We ran r2SCAN on PdSe2 (#205) (remark: doubtful: it includes the strain energy of another functional's geometry) and found that its E_form is -0.25 eV/atom.

When ScGaAl2SiO8 (#8) is calculated with SevenNet-0 (machine-learned potential), the E_form is -2.72 eV/atom.

We ran PBE on Nb3VC2N2 (#156) (remark: doubtful: it includes the strain energy of another functional's geometry) and found that its E_form is -0.66 eV/atom.

We ran AM05 on rutile-type WO2 and found that its E_form is -1.89 eV/atom. In the lab, WO2 (P21/c) shows a formation enthalpy of -589.6 kJ/mol, or -2.037 eV/atom (298 K, Kubaschewski thermochemical tables).

We ran PBE+D3(BJ) on Hf3S3TeSe2 (C2/m) and found that its E_form is -1.41 eV/atom.

When hexagonal WC is calculated with SevenNet-l3i5 (machine-learned potential), the E_form is -0.21 eV/atom. As measured, WC (P-6m2) has a formation enthalpy of -41 kJ/mol (simple hexagonal metal sublattice, 298 K).

We ran PBEsol on Ge2BiSbTe5 (#8) and found that its E_form is -0.08 eV/atom.

When Ca2CrReO6 (Fm-3m) is calculated with PW91 (remark: doubtful: it includes the strain energy of another functional's geometry), the E_form is -2.39 eV/atom.

We ran PBE+D3(BJ) on In3P2As (#119) (remark: doubtful: it includes the strain energy of another functional's geometry) and found that its E_form is -0.17 eV/atom.

We ran PBE on B3N2P (#44) (remark: doubtful: it includes the strain energy of another functional's geometry) and found that its E_form is -0.50 eV/atom.

When Ag2CuSn (#59) is calculated with PET-MAD-S 1.6 (machine-learned potential), the E_form is 0.08 eV/atom.

When ordered TaAs0.5P0.5 (#44) is calculated with PBE (remark: doubtful: it includes the strain energy of another functional's geometry), the E_form is -0.72 eV/atom.

We ran r2SCAN on InGaN2 (Pmn21) and found that its E_form is -0.32 eV/atom.

When Sn3SiO8 (P2/m) is calculated with PBE, the E_form is -1.76 eV/atom.

When CoNi4Si10 (C2/m) is calculated with vdW-DF2, the E_form is -0.07 eV/atom.

When NaO3I (#198) is calculated with PBE (remark: doubtful: it includes the strain energy of another functional's geometry), the E_form is -0.91 eV/atom. In experiments on NaO3I (Pnma), the formation enthalpy is -482 kJ/mol (298 K).

We ran PBE+D3(BJ) on a sheet of In4TeSeS2 (Cm) (1 layer) and found that its E_form is -0.41 eV/atom.

When ZrSSe (Cm) is calculated with rVV10, the E_form is -1.51 eV/atom.

When WGeSi (#63) is calculated with PBE, the E_form is -0.10 eV/atom.

When TiSnAs2Te2 (#44) is calculated with PBE, the E_form is -0.25 eV/atom.

We ran PBE on ordered Mg0.5Zn0.5SiO3 (#146) and found that its E_form is -2.37 eV/atom.

We ran PBE on Sn2Sb2SeTe4 (#8) (remark: doubtful: it includes the strain energy of another functional's geometry) and found that its E_form is -0.14 eV/atom.

When Pt5S2Se8 (P-3m1) is calculated with SCAN (remark: doubtful: it includes the strain energy of another functional's geometry), the E_form is -0.47 eV/atom.

We ran PW91 on NbMoCN (#156) (remark: doubtful: it includes the strain energy of another functional's geometry) and found that its E_form is -0.55 eV/atom.